Simulation summary

Calculations on ZnNi<sub>2</sub>In [P4/mmm] with HSE06 hybrid DFT yield a lowest zone-center optical phonon frequency (negative if imaginary) of 109.2 1/cm.

With r2SCAN meta-GGA, we obtain for TiAg<sub>5</sub> [P4/mmm] (in the unit cell of HfAg<sub>5</sub>) (remark: without LO-TO splitting) a top zone-centre optical mode of 195 1/cm.

Calculations on rock-salt AlN ((001) plane strained biaxially by -1.2%) with DFT (PBEsol) (remark: without LO-TO splitting) yield a top zone-centre optical mode of 515 1/cm. In experiments on AlN (F-43m), the highest zone-centre phonon is 646 cm⁻¹ (film, infrared spectroscopic ellipsometry).

Calculations on La<sub>2</sub>H<sub>2</sub>ClI<sub>3</sub> [P3m1] with PET-OMat-S+D3(BJ) (machine-learned potential) yield a second-order elastic constant C<sub>44</sub> of 9.05 GPa and a VRH Poisson's ratio of 0.235.

With r2SCAN meta-GGA, we obtain for InAl<sub>3</sub>P<sub>2</sub>Sb<sub>2</sub> [Cm] ([010]–[001] shear strain: +2.25%) (remark: without LO-TO splitting) a top zone-centre optical mode of 390 1/cm.

Calculations on PdSb<sub>2</sub> [Pnnm] (under uniaxial strain of -2.4% in the [010] direction) with r2SCAN meta-GGA yield a maximum first-shell bond length around antimony of 2.861 Å and an average Poisson strain of 0.718 %.

Calculations on AgAlO2 [P63/mmc] (+1% uniaxial strain along [0001]) with PBEsol+D3(BJ) yield a total (electronic + ionic) dielectric constant of 10.9.

Calculations on rock-salt CaO [Fm-3m] (+0.8% uniaxial strain along [110]) with r2SCAN+D3(BJ) yield an elastic strain energy of 0.540 meV atom⁻¹ and an applied uniaxial stress (σ > 0 for tension) of 1.587 GPa.

With DFT (PBEsol), we obtain for BaSr2CaSe4 [Cmmm] (+0.75% biaxial strain in the (010) plane) an elastic strain energy of 1.168 meV atom⁻¹ and a mean in-plane stress σ<sub>∥</sub> (positive = tensile) of 0.819 GPa.

Calculations on Cr<sub>3</sub>N<sub>2</sub> [R-3m] (under uniaxial strain of -1.6% in the [1-100] direction) with r2SCAN meta-GGA yield a lowest zone-center optical phonon frequency (negative if imaginary) of 162.0 1/cm.

With N12, we obtain for pyrite-type SiN<sub>2</sub> a lowest zone-center optical phonon frequency (negative if imaginary) of 416.3 1/cm, an ε<sub>∞</sub> (isotropic average) of 5.404, a static refractive index n(0) averaged over directions of 2.325 and a signed birefringence (n<sub>ε</sub> − n<sub>ω</sub>) of 0.000.

Calculations on Cd<sub>2</sub>Zn<sub>2</sub>S<sub>3</sub>Te [R3m] with PET-OMAD-S+D3(BJ) (machine-learned potential) yield a Voigt–Reuss–Hill shear modulus of 18.31 GPa, a Young's modulus E in the Hill approximation of 50.08 GPa, a second-order elastic constant C<sub>11</sub> of 87.99 GPa, a second-order elastic constant C<sub>12</sub> of 48.15 GPa, a second-order elastic constant C<sub>13</sub> of 43.74 GPa and a second-order elastic constant C<sub>33</sub> of 124.0 GPa.

With r2SCAN+rVV10, we obtain for In7NP6 [I-4m2] a cell volume per atom of 23.8 Å³ per atom.

With r2SCAN+rVV10, we obtain for B2 CoFe [Pm-3m] a total magnetic moment per atom of 2.41 μ_B/atom. In experiments on it, the saturation moment per atom is 2.35 μB (CsCl type (B2), atomically ordered).

Calculations on Sc<sub>3</sub>Ir<sub>2</sub>Cu [Cmmm] with HSE06 hybrid DFT yield an average DOS within approximately ±0.2 eV of the Fermi level of 0.436 states/eV per atom.

Calculations on PdSnSb<sub>2</sub> [Cmmm] with HISS yield a cell volume per atom of 24.2 Å³ per atom.